- Ca7YPd8 in #25: r²SCAN net spin moment 0.00 μB per atom
- lithium monoboride in #194: HSE06 theoretical band-gap energy 0.00 eV
- wakefieldite (yttrium orthovanadate), element: V: PBEsol, harmonic lowest Γ-point optical phonon frequency (PBEsol, negative if imaginary) 89 cm⁻¹, PBEsol maximum zone-center phonon frequency without the nonanalytic term 900 cm⁻¹, lowest phonon frequency at cell-doubling q-points (PBEsol, negative if imaginary) 59 cm⁻¹, most negative phonon frequency (PBEsol, 0 if no imaginary modes) 0 cm⁻¹, maximum lattice vibrational frequency at the PBEsol level 956 cm⁻¹, PBEsol mean phonon frequency ⟨ω⟩ 384 cm⁻¹; vs expt.: highest zone-centre phonon 892 cm⁻¹ (Raman scattering)
- LaTaO4 in P21/c: HSE06 theoretical smallest direct gap 5.03 eV
- Ru5Os4Ga3Al3Si9 in P-1: r²SCAN formation energy per atom -0.56 eV/atom
- Pd4Zn2As in P4/mmm: r²SCAN density 9.83 g/cm^3, energy relative to competing phases 51 meV per atom, cohesive energy 3.62 eV/atom, density of states at the Fermi level 0.31 per eV per atom
- NaGaTe2 in Cmc21: r²SCAN modulus of rigidity (G) 10 GPa, modulus of elasticity 26 GPa
- Cu3GaTe4 in #121, spin-orbit: if heavy: Ziman's formula (on r2SCAN's electron-phonon coupling, with PBEsol's spin-orbit correction) temperature coefficient of the phonon-limited resistivity at room temperature (r2SCAN, with any spin-orbit correction) 0.349 % per K